First-principles data

InGeS (P4/nmm, no. 129) / AM05+U / volume 21 Å³/atom
Ti3HfS3Se5 (Pm, no. 6) / r²SCAN+D3(BJ) / volume 22 Å³/atom
Ni3Al (trinickel aluminide) (Fm-3m, no. 225) / SevenNet-0 (machine-learned potential) / volume 11 Å³/atom
Sc3GeSe2 (Immm, no. 71), uniaxially strained by -3% along [100] / DFT-PBEsol / volume 20 Å³/atom
InAg2Ca (Fm-3m, no. 225) / HISS / volume 22 Å³/atom
AlWSr2O6 (Fm-3m, no. 225) / PET-MAD-S 1.6 (machine-learned potential) / volume 12 Å³/atom
KGeSb (P3m1, no. 156) / DFT-PBEsol / volume 31 Å³/atom
Fe2Mn4GeSi (P-4m2, no. 115), pressurized to 8 GPa / DFT-PBEsol (remark: doubtful) / volume 11 Å³/atom
Nb2SrBaO6 (Fm-3m, no. 225), pressurized to 10 GPa / r²SCAN+rVV10 / volume 13 Å³/atom
Al4NP2As (Pmm2, no. 25), uniaxially strained by +0.5% along [001] / DFT-r2SCAN / volume 18 Å³/atom
ZnMg2Te3 (P-3m1, no. 164) / DFT-PBEsol / volume 25 Å³/atom
Ag2SbAlTe4 (I-4, no. 82) / BEEF-vdW / volume 36 Å³/atom
WGe2 (tungsten digermanide) (I4/mmm, no. 139), uniaxially strained by -1% along [110] / DFT-r2SCAN / volume 15 Å³/atom
GaRbF3 (P-1, no. 2) / vdW-DF2 / volume 20 Å³/atom
Sn2Ge2SSe3 (R3m, no. 160), uniaxially strained by -0.75% along [11-20] / MACE-MPA-0 (machine-learned potential) / volume 25 Å³/atom
zinc aluminate spinel / DFT-PBEsol / volume 9 Å³/atom; vs experimental value: volume = 9.44 Å³/atom (diffraction)